[PBE+D3(BJ)] BiSbTe3 (space group P2/m): formation energy = -0.2 eV per atom
[PBEsol] AlGaNi8Y2 (space group Cmmm) (remark: without LO-TO splitting): highest zone-center phonon frequency = 413 cm⁻¹
[PBE0] AlCu2GaO4 (space group P-3m1): computed smallest direct gap = 4.632 eV
[MACE-MPA-0 (machine-learned potential)] CuNi (space group C2/m), strained +3.6% in shear between [001] and [010]: energy relative to the unstrained cell = 3.611 meV/atom, shear stress = 2.824 GPa
[WC] TiSn2S3Se3, sheet, -1% uniaxial strain along a shortest lattice vector: energy relative to the unstrained cell = 0.848 meV/atom, uniaxial stress, positive in tension = -0.513 N/m
[PBEsol] NbO5Ta (space group P2_1/m): mean electron effective mass = 0.56 electron masses
[rSCAN] antifluorite lithium selenide: lowest optical phonon at the zone centre (negative if imaginary) = 279.5 cm⁻¹
[r2SCAN] MoS3Se3W2, two-dimensional structure, uniaxial strain εyy = +1.2%, y in-plane and ⊥ shortest lattice vector (remark: doubtful): ionization potential = 5.6 eV
[PBEsol] Al4PS3Sb (space group P-6m2): formation energy = -0.4 eV per atom
[r2SCAN] O6SeW (space group Pmma): density of states within about 0.4 eV of the Fermi level = 0.326 states/eV per atom
[PBE] half-Heusler NiMnSb (space group F-43m), +2.4% uniaxial strain along [001]: volume = 17 Å³ per atom [experiment: unstrained NiMnSb (F-43m): volume = 17.29 Å³/atom (diffraction)]
[PET-MAD-S 1.6 (machine-learned potential)] KS2Y (space group R-3m): shear modulus (Hill average) = 31.39 GPa, Young's modulus (Hill average) = 76.79 GPa, elastic constant C11 = 98.08 GPa, elastic constant C12 = 23.56 GPa, elastic constant C13 = 24.72 GPa, elastic constant C33 = 76.44 GPa
[MACE-MPA-0 (machine-learned potential)] Ag3Cu3Sn2 (space group R3m): lowest optical phonon at the zone centre (negative if imaginary) = 12.42 cm⁻¹
[LDA] AsInPt2 (space group Pmn2_1): formation energy = -0.4 eV per atom
[PBEsol] Al2LaO6Y (space group P4/mmm), strained +2.25% in shear between [110] and [001]: mean electron effective mass = 0.50 electron masses
[RPBE] tin tetrachloride (space group C2/c) (remark: doubtful: it includes the strain energy of another functional's geometry): formation energy = -0.8 eV per atom